First-principles data

PBE gives Ti$_4$Ni$_3$P$_8$ (P-4m2) ((001) plane strained biaxially by -1.6%) a volume of 13 Å³ per atom.
rev-vdW-DF2 gives BiTaTe$_4$ (P-6m2) (-1.5% [11-20] uniaxial strain) a volume of 30 Å³ per atom.
PBE gives ordered Sn$_{0.375}$Ge$_{0.625}$ (Pm) a volume of 29 Å³ per atom.
PET-MAD-S 1.6 (machine-learned potential) predicts that Zr$_6$NiZn (Pm-3) (+0.8% [111] uniaxial strain) has a volume of 20 Å³ per atom.
PET-OMat-S (machine-learned potential) gives LuYIn$_2$O$_6$ (P3m1) (at 9 GPa) a volume of 12 Å³ per atom.
PET-MAD-S 1.6 (machine-learned potential) gives In$_3$As$_2$Sb (P3m1) a volume of 30 Å³ per atom.
Experimentally, Li2CrO4 (R-3) has a volume of 12.68 Å³/atom (diffraction). r²SCAN predicts that lithium chromate (Cmcm) has a volume of 11 Å³ per atom.
PET-OMat-S (machine-learned potential) gives TiIrO$_4$ (P2$_1$/c) (-1.5% [001] uniaxial strain) a volume of 11 Å³ per atom.